Calculated properties

rigid-ion Morse (force field) gives monoclinic TiSiO4 (titanium orthosilicate) [#3] ((100) biaxial strain, ε = -1.5%) a volume of 15.1 Å³ per atom. DFT-PBEsol gives rhombohedral HfWCSi [#160] ((0001) biaxial strain, ε = +1.6%) a volume of 14.2 Å³ per atom. PBE+U gives orthorhombic CsPtCoF6 [#74] a volume of 17.6 Å³ per atom. DFT (LDA) gives rock salt germanium monosulfide [#225] a volume of 18.5 Å³ per atom. When GeS (Pnma) is measured, the volume is 20.48 Å³/atom (diffraction).